{"formula": "tetragonal NiCuAl₂", "sg": "P4/mmm, tetragonal", "case": "(110) slab, t_film = 4.1 Å", "xc": "GGA-PBE", "mean nearest-neighbour (NN) spacing [angstrom]": 2.486, "geometric slab thickness excluding atomic radii [angstrom]": 2.193, "minimum atomic pair distance r_min [angstrom]": 2.456}
{"formula": "GaSe", "sg": "P-6m2", "case": "neutral Ga-on-Se antisite (site 1 of 2), 32-atom cell", "xc": "PBE+D3(BJ)", "remark": "doubtful: the moment doesn't fit the electron count, so bands are partly filled on this k-mesh", "net spin magnetization integrated over the cell [μB]": 0.555, "largest single-site spin moment (m_max) [μB]": 0.083}
{"formula": "rhombohedral InSbSe₃", "sg": "R3m, rhombohedral", "case": "freestanding sheet, 2-layer", "xc": "rVV10", "computed smallest direct gap [eV]": 0.826, "observed": "bulk InSbSe3 (Pnma): band gap 0.92 eV (optical measurement)"}
{"formula": "rhombohedral Ga₂S₃", "sg": "R-3, rhombohedral", "case": "(11-20) slab, t_film = 12.4 Å", "xc": "GGA-PBEsol", "remark": "doubtful: the cells may differ in a second way, such as a distortion that only some of them made, so their differences needn't come from the stated change", "electron affinity χ [eV]": 4.47}
{"formula": "trigonal B₂NP", "sg": "P3m1, trigonal", "xc": "GGA-PBE", "lattice parameter along the a axis [angstrom]": 2.896, "c-axis length [angstrom]": 4.870, "density [g/cm³]": 3.126, "mean nearest-neighbour (NN) spacing [angstrom]": 1.699, "minimum atomic pair distance r_min [angstrom]": 1.600}
{"formula": "Al2PO5", "sg": "P-1", "xc": "SevenNet-l3i5+D3(BJ) (machine-learned potential)", "elastic-constant Debye temperature T_D [K]": 645.5}
{"formula": "trigonal Mo₂S₂SeTe", "sg": "P3m1, trigonal", "case": "neutral tellurium monovacancy, 24-atom host supercell, chemical potentials taken from the elemental phases", "xc": "PBE+D3(BJ)", "defect formation enthalpy ΔH_f [eV]": 1.95}
{"formula": "monoclinic Nb₂W₂Mo", "sg": "Cm, monoclinic", "case": "niobium-site zirconium (8-fold site), with 25% zirconium", "xc": "r²SCAN", "electronic density of states near the Fermi level (within about 0.4 eV) [states/eV per atom]": 0.672}
{"formula": "B1 PbS", "xc": "LDA (VWN)", "computed largest gap near E_F [eV]": 0.308, "computed energy gap between occupied and unoccupied states [eV]": 0.308, "observed": "band gap 0.4 eV (bulk)"}
{"formula": "L10 PtMn", "case": "manganese-site iron, on 1 of 16 sublattice sites", "xc": "PET-OMat-S (machine-learned potential)", "substitution energy E_sub [eV]": 0.45}
{"formula": "Hg2SeTe", "sg": "Pmc21", "xc": "r2SCAN+rVV10", "remark": "doubtful: it includes the strain energy of another functional's geometry", "heat of formation [eV atom⁻¹]": -0.17}
{"formula": "orthorhombic TaNbAsP", "sg": "Imm2, orthorhombic", "xc": "GGA-PBE", "cell volume per atom [A^3/atom]": 16.8}
{"formula": "α-SnO", "sg": "P4/nmm", "xc": "revPBE+D3(BJ)", "electronic density of states near the Fermi level (within about 0.4 eV) [states/eV per atom]": 0.046}
{"formula": "Al₂O₃", "case": "(100)-oriented slab, roughly 12 Å in thickness, outermost Al sites occupied by In", "xc": "GGA-PBE", "mean nearest-neighbour (NN) spacing [angstrom]": 1.815, "z_max − z_min of the atomic positions [angstrom]": 10.28, "nearest-neighbour distance from a substitution site to the rest of the slab [angstrom]": 2.084}
{"formula": "hexagonal Cr₂SbTe", "sg": "P-6m2, hexagonal", "case": "(11-20) slab, t_film = 6.0 Å", "xc": "HSEsol", "largest single-site spin moment (m_max) [μB]": 3.799}
{"formula": "PdPTe", "sg": "Cm", "case": "neutral Te vacancy, 24-atom cell", "xc": "LDA", "electronic density of states near the Fermi level (within about 0.4 eV) [states/eV per atom]": 0.433}
{"formula": "WGeSi", "sg": "Cmcm", "case": "(110) surface, 12.1 Å film", "xc": "GGA-PBE", "vacuum work function [eV]": 4.54}
{"formula": "triclinic Pt₃Te₂Se₂S₂", "sg": "P1, triclinic", "xc": "r²SCAN", "remark": "doubtful: it includes the strain energy of another functional's geometry", "excess enthalpy over a mechanical mixture of R3 Pt₃Se₄S₂ and R3 Pt₃Te₄S₂ [meV per atom]": 8.613}
{"formula": "hexagonal RbLiO", "sg": "P6₃/mmc, hexagonal", "case": "(11-20) slab, t_film = 5.1 Å", "xc": "HSE06@PBE", "electron affinity χ [eV]": 1.32}
{"formula": "tetragonal Ba₂PbTiO₆", "sg": "P4mm, tetragonal", "case": "neutral titanium monovacancy, supercell of 40 atoms", "xc": "GGA-PBE", "net spin magnetization integrated over the cell [μB]": 4, "largest single-site spin moment (m_max) [μB]": 0.859}
{"formula": "monoclinic ordered PbSe₀.₈Te₀.₂", "sg": "C2/m, monoclinic", "case": "(100) slab, t_film = 6.3 Å", "xc": "HSE06@PBE", "valence band maximum below the vacuum level [eV]": 4.98}
{"formula": "orthorhombic TiNiSi₂", "sg": "Pmmn, orthorhombic", "case": "(100) slab, t_film = 9.6 Å", "xc": "GGA-PBEsol", "mean nearest-neighbour (NN) spacing [angstrom]": 2.337, "geometric slab thickness excluding atomic radii [angstrom]": 8.037, "minimum atomic pair distance r_min [angstrom]": 2.245}
{"formula": "zinc-blende InBi", "case": "(110) slab, t_film = 9.7 Å", "xc": "GGA-PBE", "electron affinity χ [eV]": 3.98}
{"formula": "Hg5STe4", "sg": "Imm2", "xc": "Stillinger-Weber (force field)", "cell volume per atom [A^3/atom]": 31.7}